DFT results

crystal & space group & system & observed & functional & mean atomic volume [Å^3/atom] \\
\hline
tetragonal Li$_2$BeH$_4$ & I-4, tetragonal & - & Li2BeH4 (P21/c): volume 8.76 Å³/atom (293 K, diffraction) & r2SCAN+rVV10 & 9 \\
MgIn2Se4 & R-3m & - & - & r²SCAN & 28 \\
monoclinic LuO(OH) & P2$_1$/m, monoclinic & - & - & r²SCAN & 10 \\
Ba3Ag2 & Cmmm & - & - & r²SCAN & 42 \\
monoclinic Li$_{14}$Cd$_4$O$_9$ & C2/m, monoclinic & - & - & HSE & 11 \\
trigonal PbZnTe$_2$ & P3m1, trigonal & - & - & r²SCAN & 33 \\
rhombohedral Sc$_2$Te$_3$ & R-3c, rhombohedral & NM calculation & Sc2Te3 (Fddd): volume 29.41 Å³/atom (298 K, diffraction) & r2SCAN+rVV10 & 30 \\
tetragonal LaIrAsO & P4/nmm, tetragonal & - & - & r²SCAN & 18 \\